Computed values

geikielite (TiMgO₃) (space group R3̄, no. 148) was studied in HSE06 hybrid DFT, where its calculated least direct gap equals 5.34 eV. When TiMgO3 (R-3) is measured, the band gap is 3.7 eV (geikielite).
cubic NbBiBa₂O₆ (space group Fm3̄m, no. 225) was studied in HSE06 hybrid DFT, where its calculated least direct gap equals 3.25 eV. As measured, NbBiBa2O6 (double perovskite, R-3) has a smallest direct gap of 3.24 eV (film, UV-vis transmission and reflection).
monoclinic Sn₄TeSe₃ (space group Pm, no. 6) was studied in HSE06 hybrid DFT, where its calculated least direct gap equals 1.05 eV.
cubic Sc₂CaSe₄ (space group Fd3̄m, no. 227) was studied in r2SCAN meta-GGA, where its calculated least direct gap equals 1.99 eV.
tetragonal BeCaO₂ (space group I4̄2d, no. 122) was studied in HSE06 hybrid DFT, where its calculated least direct gap equals 6.75 eV.
tetragonal Mg₂NaRbH₆ (space group P4/mmm, no. 123) was studied in r2SCANh, where its calculated least direct gap equals 4.54 eV and its density equals 2.17 g/cm³.
rhombohedral IrF₃ (space group R3̄c, no. 167) was studied in HSE06 hybrid DFT, where its calculated least direct gap equals 3.45 eV.
Within HSE06 hybrid DFT, orthorhombic Ga₂BaSiTe₆ (space group I222, no. 23) is found to have a calculated least direct gap of 0.97 eV.
Within HSE06 hybrid DFT, orthorhombic AlO₂H (space group Cmc2₁, no. 36) is found to have a calculated least direct gap of 7.24 eV.
monoclinic TiPbO₄ (space group P2/c, no. 13) was studied in HSE06 hybrid DFT, where its calculated least direct gap equals 3.34 eV.
monoclinic RbSiHS (space group P2₁/m, no. 11) was studied in r2SCAN meta-GGA, where its calculated least direct gap equals 1.43 eV.
TiP2O7 (space group P21) was studied in HSE06 hybrid DFT, where its calculated least direct gap equals 4.82 eV.
Within HSE06+D3, WSeBr (space group F-43m) is found to have a calculated least direct gap of 1.88 eV and a density of 9.13 g/cm³.
cubic Cd₂SiO₄ (space group Fd3̄m, no. 227) was studied in HSE06 hybrid DFT, where its calculated least direct gap equals 2.88 eV.
Within DFT (PBEsol), ScZrF7 (space group P42nm) is found to have a calculated least direct gap of 5.47 eV.
cubic MgRbH₃ was studied in HSE06 hybrid DFT, where its calculated least direct gap equals 5.46 eV.